Computed values

formula & space group & case & functional & remark & top optical phonon [cm⁻¹] & lab value \\
\hline
Ni4Ru3Al & Pmmm & - & MACE-MPA-0 (machine-learned potential) & without LO-TO splitting & 268 & - \\
C12H12S4 & P21/c & pressure: 2 GPa & rVV10 & without LO-TO splitting & 3041 & - \\
Ga2Zr6SO & Fm-3m & - & SevenNet-0 (machine-learned potential) & without LO-TO splitting & 583 & - \\
Ta2CoAl4 & Cm & - & PET-OMat-S (machine-learned potential) & without LO-TO splitting & 355 & - \\
RhCuO3 & C2/m & - & CHGNet 0.3.0 (machine-learned potential) & without LO-TO splitting & 523 & - \\
AgGe2P3 & Imm2 & - & DFT (LDA) & without LO-TO splitting & 398 & - \\
Pd3Au3In2 & Pmmm & - & MACE-MPA-0 (machine-learned potential) & without LO-TO splitting & 156 & - \\
TiZnCd2 & P4/mmm & - & DFT (PBEsol) & without LO-TO splitting & 232 & - \\
La3Cd2Sn4 & C2/m & - & DFT (PBEsol) & without LO-TO splitting & 176 & - \\
Ga2Al4P3As3 & P3m1 & - & GAM & without LO-TO splitting & 451 & - \\
LiVSe2 & R3m & - & DFT (LDA) & without LO-TO splitting & 370 & - \\
CaNi3Si2 & P6/mmm & - & PET-OMat-S (machine-learned potential) & without LO-TO splitting & 382 & - \\
AsCl3 (arsenic trichloride) & R-3 & pressure: 4 GPa & DFT (LDA) & doubtful: it relaxed to a cell whose proportions differ from the given one's by over 8%; without LO-TO splitting & 321 & - \\
Zn2In3MnS8 & R-3m & - & SevenNet-l3i5 (machine-learned potential) & without LO-TO splitting & 326 & - \\
NaTlAs & C2/m & - & PET-MAD-S 1.6 (machine-learned potential) & without LO-TO splitting & 188 & - \\
Hg2Ga3AlIn2 & Immm & - & DFT (PBEsol) & without LO-TO splitting & 202 & - \\
PtCuO2 & P2/m & - & SevenNet-0 (machine-learned potential) & without LO-TO splitting & 553 & - \\
ZrPd2PtSi4 & Pm & - & MACE-MPA-0 (machine-learned potential) & without LO-TO splitting & 356 & - \\
Cu2Sc3AlO8 & R-3m & - & SevenNet-l3i5 (machine-learned potential) & without LO-TO splitting & 590 & - \\
KBa2O6I & R-3 & - & SevenNet-l3i5 (machine-learned potential) & without LO-TO splitting & 653 & - \\
Pd2Au3In2 & C2/m & - & hybrid DFT (HSE06) & without LO-TO splitting & 162 & - \\
Pb5Hg2Se2Te5 & R3m & - & MACE-MPA-0 (machine-learned potential) & without LO-TO splitting & 150 & - \\
ZrPt5Ag2 & I4/mmm & - & MACE-MPA-0 (machine-learned potential) & without LO-TO splitting & 184 & - \\
ZrTiO4 (zirconium titanate) & P-421m & - & DFT (PBEsol) & without LO-TO splitting & 783 & ZrTiO4 (alloy, Pbcn): highest zone-centre phonon = 799 cm⁻¹ (Raman spectroscopy) \\